Formula & Symmetry & Case & Method & Remark & Result & experimental value \\
\hline
Ca4AuSnN2 & Amm2 & (010) surface, 5.2 Å film & r2SCAN & - & average DOS within approximately ±0.2 eV of the Fermi level 0.326 states/eV per atom & - \\
RuRhTe4 & P21/c & - & HSE06 & - & theoretical bandgap 0.0 eV & - \\
rhombohedral Sc₂AsSe & R3̄m & - & PBEsol & - & volume per atom 20 Å^3/atom & - \\
rhombohedral gallium(II) sulfide & R3̄m & - & rVV10 & - & a-axis lattice constant 3.661 Å; lattice parameter c 23.22 Å & a = 3.605, c = 23.45 Å (3-layer polytype, powder X-ray diffraction) \\
monoclinic Ag₂Ga₂SSe₃(100) slab & C2 & 5.4 Å film & HSE06 & - & surface energy 0.6 J m⁻² & - \\
orthorhombic Hf₅ZrFeAs₂ & Amm2 & - & PBEsol & - & bulk modulus B0 145 GPa & - \\
orthorhombic Cu₂GaBSe₂S₂ & Ama2 & - & PET-MAD-S 1.6 (machine-learned potential) & - & volume per atom 18 Å^3/atom & - \\
gamma-trititanium pentoxide & - & Al_O (site 1 of 3), 1 in 20 & r2SCAN & doubtful: the average over energy may be far from the value at the Fermi level itself, and can even change the other way & average DOS within approximately ±0.4 eV of the Fermi level 0.495 states/eV per atom & - \\
orthorhombic Ca₂Al₇Ga & C222 & - & PBEsol & - & volumetric mass density 2.727 g/cm³; avg. NN distance rNN 2.723 Å; a-axis lattice constant 6.090 Å; lattice parameter b 11.12 Å; lattice parameter c 6.094 Å; avg. distance from Al to its 4 NNs 2.618 Å & - \\
hexagonal barium platinate & P6₃mc & - & r2SCAN & - & volume per atom 16 Å^3/atom & - \\
trigonal TiTa₂Ru₆Al₃ & P3̄m1 & - & HSE06 & - & average DOS within approximately ±0.4 eV of the Fermi level 0.384 states/eV per atom & - \\
tetragonal Ti₄RhPd & P4/mmm & - & LDA & doubtful: it includes the strain energy of another functional's geometry & ΔHf -0.5 eV per atom & - \\
monoclinic Cu₃AgCd₂Si₂S₄Te₄ & C2 & - & PBEsol & doubtful: the gap is so narrow that the bands may be inverted & mh* (harmonic average over directions) 0.435 mₑ & - \\
stannite Cu₂CdSiTe₄ & I4̄2m & - & N12-SX & - & theoretical widest band gap in the vicinity of the Fermi level 1.291 eV; theoretical HOMO-LUMO gap 1.291 eV & - \\
MoMn2Al & Fm-3m & neutral Mo vacancy, 32-atom cell, from the pure elements & r2SCAN & doubtful & defect formation enthalpy ΔHf 1.5 eV & - \\
RuIr3Co & C2/m & (100) surface, 9.7 Å film & r2SCAN & - & average DOS within approximately ±0.2 eV of the Fermi level 1.068 states/eV per atom; spin polarisation near the Fermi level -4.02 %; max. atomic spin moment ms 2.080 μ_B & - \\
tetragonal Sc₅Co₄Ga & P4/mmm & - & rev-vdW-DF2 & doubtful & total magnetic moment per atom 0.1 μB per atom & - \\
monoclinic Ca₂Ir₂GaAl & C2/c & Au_Ir, 1 in 8 & PBEsol & - & average DOS within approximately ±0.4 eV of the Fermi level 0.440 states/eV per atom & - \\
orthorhombic YbMgGe & Pnma & Ge_Mg×, 24-atom cell & r2SCAN & - & mean radial shift ⟨Δr⟩ of the defect's first neighbours (negative if inward) -0.017 Å; largest displacement magnitude among host-lattice atoms 0.256 Å & - \\
monoclinic Al₂V₂O₇ & C2/c & Va_O× (site 2 of 4), 44-atom cell & PBEsol & - & mean radial shift ⟨Δr⟩ of the defect's first neighbours (negative if inward) 0.102 Å; largest displacement magnitude among host-lattice atoms 0.608 Å & - \\
trigonal In₂Ga₄P₅As & P3m1 & - & LDA & - & elastic stiffness constant C13 41.18 GPa; elastic stiffness constant C33 162.1 GPa; elastic stiffness constant C44 39.77 GPa; polycrystalline Poisson's ratio ν (Hill average) 0.262; hardness (Vickers, empirical estimate) 6.770 GPa & - \\
CaMnFeSi2 & I-4m2 & Ge substituting for Si, 25% Ge & LDA & - & average DOS within approximately ±0.4 eV of the Fermi level 0.671 states/eV per atom; spin polarisation near the Fermi level -27.66 %; cell spin magnetic moment 6.451 μ_B; max. atomic spin moment ms 1.998 μ_B & - \\
orthorhombic GeSi₁₅ & Amm2 & Siᵢ×, 32-atom cell, Si-rich & r2SCAN & - & defect formation enthalpy ΔHf 4.3 eV & - \\
cubic Ba₂GaSn₆ & Fm3̄m & Ge_Ga, 1 in 4 & r2SCAN+SOC & - & average DOS within approximately ±0.4 eV of the Fermi level 0.466 states/eV per atom & - \\
monoclinic Mo₃Al₈ & C2/m & Zn_Al (site 4 of 4), 1 in 24 & HSE06 & - & average DOS within approximately ±0.4 eV of the Fermi level 0.228 states/eV per atom & - \\
tetragonal Mo₂NiPd₁₁Zn₂ & I4/mmm & - & PBEsol & - & average DOS within approximately ±0.4 eV of the Fermi level 0.630 states/eV per atom; formation energy referenced to the P4/mmm phases of MoPd₆Zn and MoNi₆Zn -2.697 meV per atom & - \\
monoclinic MgCd₄Se₂Te₃(010) slab & Cm & 8.9 Å film & PBEsol & - & E_vac − E_CBM 4.0 eV & - \\
monoclinic BaSr₄Ca₈(100) slab & C2/m & 12.6 Å film & LDA & - & E_vac − EF 1.4 eV & - \\
Sr2MgAu3Al4 & P-4m2 & neutral Au vacancy (4-fold site), 30-atom cell & r2SCAN+D3(BJ)-ATM & - & average DOS within approximately ±0.4 eV of the Fermi level 0.472 states/eV per atom & - \\
tetragonal Cd₃SnS₄ & P4/mmm & - & LDA & - & average DOS within approximately ±0.4 eV of the Fermi level 0.141 states/eV per atom & - \\
tetragonal Sr₆Sb₃O₂(101) slab & I4/mmm & 4.9 Å film & MACE-MPA-0 (machine-learned potential) & - & surface energy 0.6 J m⁻² & - \\
CuGeNO & Pmc21 & (010) surface, 20.2 Å film & HSE06 & - & E_vac − E_CBM 4.1 eV & - \\